First-principles data

Calculations on TaWO$_5$(ClO$_2$) [P-1] with r2SCAN, of the electrons alone, at long wavelengths yield an optical anisotropy Δn of 0.363 and a refractive index of 2.117.
Calculations on ZnGeCl$_4$ [P2$_1$/c] with r2SCAN, of the electrons alone, at long wavelengths yield an optical anisotropy Δn of 0.119 and a refractive index of 1.848.
With HSE06, of the electrons alone, at long wavelengths, we obtain for Cu$_2$S [Cmcm] an optical anisotropy Δn of 0.177 and a refractive index of 2.690.
Calculations on KPd$_2$Se$_3$ [R-3m] with r2SCAN, of the electrons alone, at long wavelengths yield an optical anisotropy Δn of 1.371 and a refractive index of 3.310.
With r2SCAN, of the electrons alone, we obtain for PbS [I4$_1$/amd] an optical anisotropy Δn of 0.610 and a refractive index of 3.482. Experimentally, PbS (Fm-3m) has a refractive index of 3.91 (average index).
With r2SCAN, of the electrons alone, we obtain for Bi$_2$S$_3$ [R-3m] an optical anisotropy Δn of 0.907 and a refractive index of 3.389.
With r2SCAN, of the electrons alone, we obtain for h-BN an optical anisotropy Δn of 0.466 and a refractive index of 1.969. In experiments on it, the size of the birefringence is 0.9 (hexagonal layered (hBN), single crystal, at 250 nm, optically negative, imaging spectroscopic ellipsometry) and the refractive index is 1.8 (hexagonal).
With HSE06, of the electrons alone, at long wavelengths, we obtain for RaSrPbF6 [Imm2] an optical anisotropy Δn of 0.008 and a refractive index of 1.560.